The neutral point defect Li(i) in tetragonal palladium monoxide (32-atom host supercell, O-rich regime) was studied in DFT-PBEsol, where its formation enthalpy equals -0.52 eV. When bulk HfSiO4 (amorphous) is measured, the band gap is 6.0 eV. Within PBE0@PBE, a (110) slab of hafnium orthosilicate (HfSiO4) in I41/amd (7.0 Å slab) is found to have a calculated band-gap energy of 6.86 eV. The neutral point defect V(Ge) in PtPdGe in P63mc (36-atom cell, μ_i = μ_i(pure element)) was studied in DFT-PBEsol, where its formation enthalpy equals 2.67 eV. yttrium digermanate (Y2Ge2O7) in C2/m was studied in DFT (r2SCAN), where its average bond length from Y to its 6 closest atoms equals 2.274 Å. A (10-10) slab of Ga2Cu3Sc in P63/mmc (10.7 Å slab) was studied in DFT (r2SCAN), where its mean nearest-neighbour distance equals 2.515 Å, its film thickness t from the outermost nuclear positions equals 9.523 Å and its closest atom–atom distance equals 2.432 Å. Experimentally, InBiS3 (Pnma) has a band gap of 1.3 eV (film, 500 nm, optical absorption). Within hybrid DFT (HSE06), InBiS3 in Pnma is found to have a calculated band-gap energy of 2.36 eV. Within hybrid DFT (HSE06), a (10-10) slab of CoV2BaO8 in P-3 (4.5 Å slab) (remark: doubtful: this k-mesh is coarse for a metal) is found to have an electron affinity of 6.23 eV. The neutral point defect H(i) in Pt3Ti4 in R-3 (simulation box of 28 atoms) was studied in DFT (r2SCAN) (remark: doubtful: a reported test of magnetic order or of stability may not show what is said of it), where its maximum host-atom displacement Δr_max equals 0.656 Å. Within HISS, a (11-20) slab of MnLaSbO6 in P312 (7.7 Å slab) is found to have a largest atomic spin magnetic moment of 2.779 Bohr magnetons. A thin (100)-oriented layer of copper(II) niobate (CuNb2O6) (slab thickness of about 11 Å, surface indexed in the ordered cell) was studied in hybrid DFT (HSE06) (remark: not the ground state), where its calculated band-gap energy equals 3.15 eV. A neutral O interstitial in Cs2InCrBr6 in Fm-3m (30-atom cell) was studied in r²SCAN+rVV10 (remark: not the ground state), where its net spin magnetic moment per cell equals 11 Bohr magnetons and its largest atomic spin magnetic moment equals 3.643 Bohr magnetons. Within DFT (r2SCAN), the (010) surface of ZrTiN in C2/m (6.3 Å film) is found to have a D(E) averaged from about 0.2 eV below to about 0.2 eV above E_F of 0.844 states/eV per atom. Within DFT (LDA), Pb substituting for In in LaZnIn in P63mc (1 in 8) is found to have a D(E) averaged from about 0.4 eV below to about 0.4 eV above E_F of 0.416 states/eV per atom. The (10-10) surface of LiRhSe2 in P-3m1 (16.3 Å film) was studied in MS2, where its electron affinity equals 5.06 eV. Within PBEsol+DMFT, the point defect Mg(Mn) (site 2 of 2) in SnMn2CaO6 in R3 (site fraction 1/8) is found to have a largest screened d-shell local moment in the paramagnetic phase of 4.797 Bohr magnetons and a max. d-shell μ_inst of 4.817 Bohr magnetons. A (100) slab of InMg2NaSe4 in I-42m (12.5 Å slab) was studied in BEEF-vdW, where its E_vac − E_VBM equals 5.71 eV. Within N12, the point defect Zn(Ga) (site 3 of 4) in ordered Ga0.8Al0.2P0.2Sb0.8 in R3m (site fraction 1/12) is found to have a D(E) averaged from about 0.4 eV below to about 0.4 eV above E_F of 0.144 states/eV per atom. Within TM, the point defect As(Se) in Sc2SSe2 in Immm (doped with 10% arsenic) is found to have a net spin magnetic moment per cell of 0.926 Bohr magnetons and a largest atomic spin magnetic moment of 0.242 Bohr magnetons. SnTiZr2Te8 in P2/m was studied in r²SCAN+SOC, where its D(E) averaged from about 0.4 eV below to about 0.4 eV above E_F equals 0.361 states/eV per atom. Within DFT-PBEsol, a (010) slab of PdTeSe in P21/m (9.8 Å slab) is found to have a surface energy of 0.81 J/m^2. The point defect Zr(Bi) (site 2 of 2) in bismuth orthotantalate (BiTaO4) in P-1 (site fraction 1/4) was studied in DFT-PBEsol, where its ΔE_sub equals -3.94 eV. Within DFT (LDA), the point defect Zr(Hf) (site 2 of 2) in SnHf4AsN2 in P-6m2 (site fraction 1/16) (remark: doubtful) is found to have a D(E) averaged from about 0.4 eV below to about 0.4 eV above E_F of 0.381 states/eV per atom. lanthanum orthoferrite (LaFeO3) in Imma was studied in PBEsol+DMFT, where its largest screened d-shell local moment in the paramagnetic phase equals 4.640 Bohr magnetons and its max. d-shell μ_inst equals 4.672 Bohr magnetons. Within WC, a (010) slab of Ga6NiCo5 in Cmmm (6.0 Å slab) is found to have a D(E) averaged from about 0.2 eV below to about 0.2 eV above E_F of 0.788 states/eV per atom and a largest atomic spin magnetic moment of 0.017 Bohr magnetons.